DFT results

Pr2Ti3O8Br2 (Pbcn, #60) | HSE06 (remark: 4f levels left out) | theoretical bandgap: 4.06 eV
pyrochlore Y2Hf2O7 (Fd-3m) | DD-r2SCANH with spin-orbit coupling | theoretical bandgap: 5.73 eV
CoAl24B7N32 (P1) | HSE06 | theoretical bandgap: 1.97 eV
Zn2GaAsN4 (I-4, #82) | HSE06 | theoretical bandgap: 3.09 eV
ordered BaSn0.5Ge0.5F6 (R-3, #148), no spin | r2SCAN | theoretical bandgap: 6.58 eV
Al5Sb3Te3 (Pmm2, #25) | HSE06 with spin-orbit coupling | theoretical bandgap: 1.43 eV
MgPd72Si23 (P1) | r2SCAN | theoretical bandgap: 0.00 eV
bismuth orthoborate (P21/c, #14), start: r²SCAN | GW (G₀W₀@r2SCAN) | theoretical bandgap: 5.05 eV
PuMnAl2 intermetallic (Cmcm, #63) | r2SCAN | theoretical bandgap: 0.00 eV
ScIn7Si8O28 (C2, #5) | r2SCANh | theoretical bandgap: 4.78 eV
LaSbO4 (P21/c) | HSE06 | theoretical bandgap: 4.10 eV
tantalum molybdenum sulfide Ta4MoS10 (Cm, #8) | r2SCAN+rVV10 | theoretical bandgap: 0.00 eV
LiTaTeO6 (R3, #146) | HSE06 | theoretical bandgap: 4.30 eV
thallium indium sulfide TlIn5S6 (P21/m, #11) | DD-RSH-CAM with spin-orbit coupling | theoretical bandgap: 1.93 eV
silver bismuth telluride Ag3BiTe4 (R3m, #160) | HSE06 | theoretical bandgap: 0.00 eV
Dy5Zn3 (I4/mcm) | r2SCAN (remark: 4f levels left out) | theoretical bandgap: 0.00 eV
barium triselenide (P-421m, #113) | r2SCAN | theoretical bandgap: 1.33 eV [experimental value: band gap 1.6 eV (powder, optical absorption edge)]
K4TeO5 (P42/mnm, #136) | HSE06 | theoretical bandgap: 3.66 eV
Cu2ZrSeS2 (C2/m, #12) | DD-r2SCANH with spin-orbit coupling | theoretical bandgap: 1.25 eV
Ba2GeTe2S2 (P21/m, #11) | HSE06 | theoretical bandgap: 1.61 eV
AlCl3 (C2/m) | DD-RSH-CAM | theoretical bandgap: 8.84 eV
manganese antimonate (P-31m, #162) | HSE06 | theoretical bandgap: 2.83 eV [experimental value: MnSb2O6 (P321): band gap 1.78 eV (nanostructure, photoacoustic spectroscopy)]
potassium silver praseodymium iodide KAg2PrI6 (C2, #5) | HSE06 (remark: 4f levels left out) | theoretical bandgap: 3.15 eV
Cu2SiO3 (P212121, #19) | HSE06 | theoretical bandgap: 1.66 eV